First-principles data

Formula	Space group	Case	lab value	Theory	Remark	Result
ScGaO$_3$	R3c, rhombohedral	-	-	PBE	-	theoretical bandgap energy 3.49 eV
Sr2N	R-3m	-0.5% uniaxial strain along [0001]	-	PBE	-	volume 30.4 A^3/atom
CoV$_2$RuO$_6$	R3, rhombohedral	-	-	r²SCAN	doubtful	N(E) within ~0.2 eV of E$_F$ 0.446 states/eV per atom; spin polarization P close to the Fermi level 99.99 %; largest single-site spin moment (m$_{max}$) 2.530 Bohr magnetons
Sr2GaSbO6	Fm-3m	-	-	PET-OMAD-S (machine-learned potential)	-	volume 12.2 A^3/atom
WZ InP	-	+1.6% [1$\bar{1}$00] uniaxial strain, lateral dimensions fixed	InP (P63mc): band gap = 1.42 eV (nanostructure, 300 K, photoluminescence)	GW (G0W0@PBEsol)	-	theoretical bandgap energy 1.08 eV
GeSi$_3$O$_8$	C2, monoclinic	-	-	HSE06@PBE	-	theoretical bandgap energy 6.58 eV
InGaO3	R32	-	-	vdW-DF-cx	-	effective mass of electrons 0.15 m0
Li$_2$TaNbO$_6$	R3, rhombohedral	+0.8% (0001) biaxial strain	-	r²SCAN	-	volume 10.7 A^3/atom
GeSi3	P2/m	+2.4% biaxial strain in the (001) plane, other dimensions held	-	PBEsol	-	mean NN distance 2.387 Å; minimum distance from Ge to its nearest neighbors 2.426 Å; distance from germanium to the furthest atom in its first coordination sphere 2.468 Å
InNiHfF7	Cmcm	-	-	PBE+U	-	largest single-site spin moment (m$_{max}$) 1.860 Bohr magnetons
SrNbSbS$_6$	P312, trigonal	+1.5% [0001] uniaxial strain	-	PBEsol	doubtful	N(E) within ~0.2 eV of E$_F$ 0.119 states/eV per atom
ZnHgSeTe	R3m, rhombohedral	-	-	B3LYP	-	theoretical smallest direct gap 0.373 eV
B2 AuCd	-	-	volume = 18.30 Å³/atom (diffraction)	r²SCAN	-	volume 18.8 A^3/atom
InGaAlN$_3$	Cm, monoclinic	-	-	HSE06@PBE	-	theoretical smallest direct gap 2.404 eV
SnI$_2$	-	two-dimensional structure	-	PBE	-	lowest zone-centre optic mode frequency (negative when imaginary) 56.98 cm⁻¹
CsKAgInCl$_6$	P4$_2$/mmc, tetragonal	-	-	PET-MAD-S 1.6 (machine-learned potential)	-	volume 28.5 A^3/atom